Q: What does PBEsol give for WC-type niobium nitride (at 12 gigapascals) (remark: doubtful)?
A: The in-plane Drude plasma frequency is 1.949 eV.
Experimentally, NbN (Fm-3m) has a plasma energy of 7.17 eV (film, 295 K, Drude-Lorentz fit to published optical spectra).